Calculations on O vacancy in Ge(TeO3)2 (P21/c) (site 4e at 0.19 0.09 0.24, in the growth that favours it most) with r²SCAN with HSE06 band edges (remark: further charges may be stable) yield a ΔE<sub>f</sub>(q = +2) with the Fermi energy at the VBM of -2.81 eV, a ΔE<sub>f</sub>(q = +1) with the Fermi energy at the VBM of -0.66 eV and a ΔE<sub>f</sub>(q = 0) with the Fermi energy at the VBM of 1.74 eV.
With DFT-r2SCAN, we obtain for Co<sub>5</sub>Ge<sub>3</sub> (110) (Cmmm) (top layer half a plane of CoGe, then Co) a sphere-integrated magnetic moment of the topmost cobalt atoms of 1.70 μ_B.
With r²SCAN with HSE06 band edges, we obtain for a vacancy on the S sublattice (VS) in CdBeS<sub>2</sub> (I-42d) a zero-phonon line for electron capture in charge state +2 of 1.94 eV, a Franck–Condon shift for electron capture at charge +2 of 1.15 eV, a ⟨ħω⟩ (e⁻ capture, initial q = +2) of 17 meV, a lower limit of the Huang-Rhys parameter for electron capture at q = +2 of 68.7, a classical electron capture barrier ΔE<sub>b</sub> (initial charge +2) of 0.13 eV and an emission peak energy for radiative electron capture in charge state +2 of 0.79 eV.
With r²SCAN with HSE06 band edges, we obtain for a C atom occupying an O lattice site (CO) in 2H delafossite CuAlO<sub>2</sub> an unpaired electron number in the q = 0 state of 2, an unpaired electron number in the q = -1 state of 1 and an unpaired electron number in the q = -2 state of 0.00.
Calculations on a W self-interstitial (W<sub>i</sub>) in wolframite-type ZnWO<sub>4</sub> with DFT-HSE06 (remark: further charges may be stable) yield a transition level ε(+6/+4) measured from the VBM of 1.51 eV, a transition level ε(+6/+4) measured down from the CBM of 2.87 eV, a transition level ε(+4/+2) measured from the VBM of 2.29 eV, a transition level ε(+4/+2) measured down from the CBM of 2.10 eV, a transition level ε(+2/+1) measured from the VBM of 3.12 eV and a transition level ε(+2/+1) measured down from the CBM of 1.27 eV.
With DFT-r2SCAN, we obtain for B1 TaC a volume per atom of 11.1 Å³/atom. In the lab, TaC (Fm-3m) shows a volume of 11.04 Å³/atom (diffraction).
With DFT-r2SCAN, we obtain for TiMn<sub>2</sub>Pt (P4/mmm) a d<sub>NN</sub>(Mn–Pt) of 2.73 angstrom and a d<sub>NN</sub>(Ti–Mn) of 2.73 angstrom.
Calculations on a neutral Si vacancy in zinc-blende GeSi (F-43m) (Si-rich) with DFT-r2SCAN yield a formation energy of 3.15 eV.
With r²SCAN with HSE06 band edges, we obtain for a S atom occupying a Se lattice site (SSe) in Ag<sub>2</sub>PSe<sub>3</sub> (P2<sub>1</sub>2<sub>1</sub>2<sub>1</sub>) (4a (0.24, 0.2, 0.79)) (remark: further charges may be stable) a transition level ε(0/−2) measured from the VBM of 1.75 eV and a transition level ε(0/−2) measured down from the CBM of 0.12 eV.
Calculations on a S atom occupying an O lattice site (SO) in AgAuO<sub>2</sub> (P2<sub>1</sub>/c) (assuming phase equilibrium with the bulk decomposition products) with r²SCAN with HSE06 band edges yield a formation energy with the Fermi level at midgap of 5.55 eV.
With r²SCAN with HSE06 band edges, we obtain for a Ho atom occupying a Sr lattice site (HoSr) in tetragonal double perovskite Sr<sub>2</sub>GaSbO<sub>6</sub> (growth conditions giving the lowest defect formation energy) a ΔE<sub>f</sub>(q = +1) with the Fermi energy at the VBM of -1.41 eV and a ΔE<sub>f</sub>(q = 0) with the Fermi energy at the VBM of 1.81 eV.
Calculations on a Cd atom occupying a Ga lattice site (CdGa) in GaN with r²SCAN with HSE06 band edges yield a transition level ε(0/−1) measured from the VBM of 0.79 eV and a transition level ε(0/−1) measured down from the CBM of 2.41 eV. In experiments on GaN (P63mc), the defect level above the valence band is 550 meV (for Cd, acceptor). In experiments on GaN (wurtzite, P63mc), the defect level above the valence band is 0.55 eV (for Cd, acceptor, Ga site).